Calculated properties

tetragonal Sc₂CrNi₉ (P4/mmm) was studied in GGA-PBEsol, where its a-axis lattice constant equals 3.590 angstrom, its c-axis length equals 10.82 angstrom, its ρ equals 7.980 g/cm3, its mean nearest-neighbour distance equals 2.484 angstrom, its shortest Ni nearest-neighbour distance equals 2.429 angstrom and its maximum first-shell Ni–neighbour separation r_max equals 2.648 angstrom.
Within r²SCAN, rhombohedral ordered In₁.₅Al₀.₅O₃ (R3) (under 9 GPa pressure) is found to have an a-axis lattice constant of 5.275 angstrom, a c-axis length of 13.77 angstrom, a ρ of 7.016 g/cm3, a mean nearest-neighbour distance of 1.963 angstrom and an In-site bond length averaged over the 6 nearest neighbours of 2.168 angstrom.
Within r²SCAN, monoclinic Hg₅ZnS₄TeSe (Pm) (under 1 GPa pressure) is found to have an a-axis lattice constant of 5.982 angstrom, a lattice parameter b of 4.184 angstrom, a c-axis length of 12.70 angstrom, a ρ of 7.333 g/cm3, a mean nearest-neighbour distance of 2.521 angstrom and a shortest Se nearest-neighbour distance of 2.427 angstrom.
87R-SiC (R3m) was studied in HSE, where its a-axis lattice constant equals 3.074 angstrom, its c-axis length equals 218.7 angstrom, its ρ equals 3.238 g/cm3, its mean nearest-neighbour distance equals 1.882 angstrom, its shortest Si nearest-neighbour distance equals 1.881 angstrom and its maximum first-shell Si–neighbour separation r_max equals 1.890 angstrom. Experiment gives it a = 3.08, c = 188.9 Å (75R). Experiment gives SiC (phase not stated) a density of 3.2 g/cm³ (fibre).
Within r²SCAN, monoclinic CdZn₄Se₂Te₃ (C2/m) (under 1.5 GPa pressure) is found to have an a-axis lattice constant of 13.34 angstrom, a lattice parameter b of 3.872 angstrom, a c-axis length of 9.889 angstrom, a ρ of 6.753 g/cm3, a mean nearest-neighbour distance of 2.651 angstrom and a Zn-site bond length averaged over the 6 nearest neighbours of 2.816 angstrom.
orthorhombic Ag₄Co (Ibam) (-0.75% [100] uniaxial strain) was studied in GGA-PBEsol, where its a-axis lattice constant equals 5.429 angstrom, its lattice parameter b equals 12.48 angstrom, its c-axis length equals 4.670 angstrom, its ρ equals 10.29 g/cm3, its mean nearest-neighbour distance equals 2.588 angstrom and its shortest Ag nearest-neighbour distance equals 2.588 angstrom.
Within GGA-PBEsol, monoclinic Sn₅Se₇ (C2/m) is found to have an a-axis lattice constant of 13.08 angstrom, a lattice parameter b of 4.014 angstrom, a c-axis length of 12.28 angstrom, a ρ of 6.096 g/cm3, a mean nearest-neighbour distance of 2.756 angstrom and an interaxial angle β in the conventional cell of 104.4 deg.
hexagonal MoReTe₄ (P-6m2) was studied in r²SCAN+rVV10, where its a-axis lattice constant equals 3.619 angstrom, its c-axis length equals 13.82 angstrom, its ρ equals 8.399 g/cm3, its mean nearest-neighbour distance equals 2.708 angstrom, its shortest Re nearest-neighbour distance equals 2.679 angstrom and its maximum first-shell Re–neighbour separation r_max equals 2.679 angstrom.
Within r²SCAN, rhombohedral SrCa₂Cu₉ (R-3m) (-2% biaxial strain parallel to (0001)) is found to have an a-axis lattice constant of 5.139 angstrom, a c-axis length of 25.28 angstrom, a ρ of 6.373 g/cm3, a mean nearest-neighbour distance of 2.640 angstrom, a shortest Ca nearest-neighbour distance of 2.995 angstrom and a maximum first-shell Ca–neighbour separation r_max of 3.598 angstrom.
CsNaBi2Ti4O12 (Amm2) (-0.5% biaxial strain in the (001) plane) was studied in HSE, where its a-axis lattice constant equals 7.574 angstrom, its lattice parameter b equals 7.500 angstrom, its c-axis length equals 9.910 angstrom, its ρ equals 5.648 g/cm3, its mean nearest-neighbour distance equals 1.958 angstrom and its shortest Na nearest-neighbour distance equals 2.453 angstrom.
Within r²SCAN+rVV10, trigonal HfSn₂PtS₈ (P3m1) (+1.2% biaxial strain parallel to (0001)) is found to have an a-axis lattice constant of 3.663 angstrom, a c-axis length of 22.98 angstrom, a ρ of 5.394 g/cm3, a mean nearest-neighbour distance of 2.526 angstrom, a shortest Sn nearest-neighbour distance of 2.571 angstrom and a maximum first-shell Sn–neighbour separation r_max of 2.573 angstrom.
Within rev-vdW-DF2, triclinic AlTeF (P-1) is found to have an a-axis lattice constant of 4.044 angstrom, a lattice parameter b of 5.537 angstrom, a c-axis length of 6.564 angstrom, a ρ of 4.215 g/cm3 and a mean nearest-neighbour distance of 2.105 angstrom.
NiCo5Ge3 (P63/mcm) (at 4 GPa) was studied in GGA-PBEsol, where its a-axis lattice constant equals 6.839 angstrom, its c-axis length equals 4.908 angstrom, its ρ equals 9.543 g/cm3, its mean nearest-neighbour distance equals 2.335 angstrom, its shortest Ge nearest-neighbour distance equals 2.276 angstrom and its maximum first-shell Ge–neighbour separation r_max equals 2.665 angstrom.
C4H6N4O3Se2 (P-1) (-1.6% biaxial strain in the (100) plane) was studied in r²SCAN+D3(BJ), where its a-axis lattice constant equals 5.506 angstrom, its lattice parameter b equals 8.718 angstrom, its c-axis length equals 9.305 angstrom, its ρ equals 2.524 g/cm3, its mean nearest-neighbour distance equals 1.259 angstrom and its shortest O nearest-neighbour distance equals 1.235 angstrom.
Within HSE, cubic Mg₂GeO₄ (Fd-3m) (under 2.5 GPa pressure) is found to have an a-axis lattice constant of 8.205 angstrom, a ρ of 4.454 g/cm3, a mean nearest-neighbour distance of 1.853 angstrom, a shortest O nearest-neighbour distance of 1.772 angstrom, a maximum first-shell O–neighbour separation r_max of 1.772 angstrom and a volume strain εV of -1.328 %. Measurements on Mg2GeO4 (spinel, Fd-3m) at ambient pressure find a = 8.248 Å and a density of 4.38 g/cm³.
triclinic SrCaPd₂CuGe₃ (P1) (+2% [001] uniaxial strain) was studied in r²SCAN, where its a-axis lattice constant equals 6.069 angstrom, its lattice parameter b equals 6.077 angstrom, its c-axis length equals 9.034 angstrom, its ρ equals 6.401 g/cm3, its mean nearest-neighbour distance equals 2.643 angstrom and its shortest Cu nearest-neighbour distance equals 2.387 angstrom.
tetragonal CrRh₄ (I4/m) was studied in r²SCAN, where its a-axis lattice constant equals 5.994 angstrom, its c-axis length equals 3.811 angstrom, its ρ equals 11.24 g/cm3, its mean nearest-neighbour distance equals 2.672 angstrom, its shortest Cr nearest-neighbour distance equals 2.672 angstrom and its maximum first-shell Cr–neighbour separation r_max equals 2.689 angstrom.
tetragonal K₂MnCl₄Br₂ (I4/mmm) (+2.4% [001] uniaxial strain) was studied in GGA-PBEsol, where its a-axis lattice constant equals 6.863 angstrom, its c-axis length equals 10.05 angstrom, its ρ equals 3.050 g/cm3, its mean nearest-neighbour distance equals 2.555 angstrom, its shortest Br nearest-neighbour distance equals 2.443 angstrom and its maximum first-shell Br–neighbour separation r_max equals 2.443 angstrom.
Within r²SCAN, monoclinic Mn₂Co₂Al₇ (C2/m) is found to have an a-axis lattice constant of 6.221 angstrom, a lattice parameter b of 7.709 angstrom, a c-axis length of 6.428 angstrom, a ρ of 4.626 g/cm3, a mean nearest-neighbour distance of 2.438 angstrom and an interaxial angle β in the conventional cell of 104.0 deg.
Within r²SCAN, orthorhombic Zr₄In₂AlGa (Cmmm) (-2% biaxial strain parallel to (001)) is found to have an a-axis lattice constant of 6.047 angstrom, a lattice parameter b of 8.432 angstrom, a c-axis length of 12.55 angstrom, a ρ of 7.176 g/cm3, a mean nearest-neighbour distance of 3.019 angstrom and a shortest Zr nearest-neighbour distance of 3.011 angstrom.
Within HSE, KBaSb (F-43m) is found to have an a-axis lattice constant of 8.243 angstrom, a ρ of 3.536 g/cm3 and a mean nearest-neighbour distance of 3.569 angstrom.
Within r²SCAN, tetragonal BaCu₂SnGe (I4mm) is found to have an a-axis lattice constant of 4.500 angstrom, a c-axis length of 10.84 angstrom, a ρ of 6.896 g/cm3, a mean nearest-neighbour distance of 2.714 angstrom, a shortest Ba nearest-neighbour distance of 3.409 angstrom and a maximum first-shell Ba–neighbour separation r_max of 3.966 angstrom.
MnRh2Ga4 (P4/mmm) was studied in r²SCAN, where its a-axis lattice constant equals 4.234 angstrom, its c-axis length equals 5.845 angstrom, its ρ equals 8.550 g/cm3 and its mean nearest-neighbour distance equals 2.553 angstrom.
Within r²SCAN, orthorhombic TiWPt₂Al₄ (Pmm2) is found to have an a-axis lattice constant of 3.864 angstrom, a lattice parameter b of 4.016 angstrom, a c-axis length of 7.814 angstrom, a ρ of 9.996 g/cm3, a mean nearest-neighbour distance of 2.656 angstrom and a shortest Pt nearest-neighbour distance of 2.613 angstrom.
rhombohedral CoSnF₆ (R-3) was studied in r²SCAN, where its a-axis lattice constant equals 5.129 angstrom, its c-axis length equals 13.88 angstrom, its ρ equals 4.593 g/cm3 and its mean nearest-neighbour distance equals 1.988 angstrom. Experiment gives it a = 5.211, c = 13.933 Å.
Within r²SCAN+rVV10, orthorhombic HgSnSeTe (Amm2) is found to have an a-axis lattice constant of 4.186 angstrom, a lattice parameter b of 4.082 angstrom, a c-axis length of 13.29 angstrom, a ρ of 7.692 g/cm3, a mean nearest-neighbour distance of 2.813 angstrom and a minimum nearest-neighbour distance for Hg of 2.926 angstrom.
Within r²SCAN+D3(BJ), trigonal VSn₂Pt₂S₁₀ (P-3m1) is found to have an a-axis lattice constant of 3.552 angstrom, a c-axis length of 27.67 angstrom, a ρ of 5.489 g/cm3 and a mean nearest-neighbour distance of 2.455 angstrom.
Within HSE, tetragonal LuVNO (P4/mmm) (+3% biaxial strain parallel to (001)) is found to have an a-axis lattice constant of 3.351 angstrom, a c-axis length of 4.441 angstrom, a ρ of 8.520 g/cm3, a mean nearest-neighbour distance of 2.221 angstrom, a shortest O nearest-neighbour distance of 2.221 angstrom and a maximum first-shell O–neighbour separation r_max of 2.370 angstrom.
orthorhombic GeS (Imma) (under 6 GPa pressure) was studied in r²SCAN+D3(BJ), where its a-axis lattice constant equals 3.370 angstrom, its lattice parameter b equals 3.898 angstrom, its c-axis length equals 13.50 angstrom, its ρ equals 3.921 g/cm3, its mean nearest-neighbour distance equals 2.206 angstrom and its shortest Ge nearest-neighbour distance equals 2.206 angstrom. When GeS (amorphous) at ambient pressure is measured, the density is 3.31 g/cm³.
Within r²SCAN, MgCd2Zn3Te6 (Cm) (-0.75% biaxial strain in the (010) plane) is found to have an a-axis lattice constant of 14.80 angstrom, a lattice parameter b of 4.489 angstrom, a c-axis length of 12.54 angstrom, a ρ of 5.353 g/cm3, a mean nearest-neighbour distance of 2.683 angstrom and a shortest Mg nearest-neighbour distance of 2.738 angstrom.
Within r²SCAN, hexagonal SiO₂ (P6₂22) (-0.8% [0001] uniaxial strain) is found to have an a-axis lattice constant of 5.079 angstrom, a c-axis length of 5.500 angstrom, a ρ of 2.436 g/cm3, a mean nearest-neighbour distance of 1.608 angstrom, a shortest O nearest-neighbour distance of 1.608 angstrom and a maximum first-shell O–neighbour separation r_max of 1.608 angstrom. Measurements on unstrained SiO2 (β-quartz, P6222) find a = 5.01, c = 5.47 Å (high-temperature phase) and a density of 2.53 g/cm³.
Within r²SCAN+rVV10, monoclinic Nb₂SnReSe₈ (Cm) (+1.5% [010] uniaxial strain) is found to have an a-axis lattice constant of 12.98 angstrom, a lattice parameter b of 3.496 angstrom, a c-axis length of 12.28 angstrom, a ρ of 6.785 g/cm3, a mean nearest-neighbour distance of 2.579 angstrom and a shortest Se nearest-neighbour distance of 2.501 angstrom.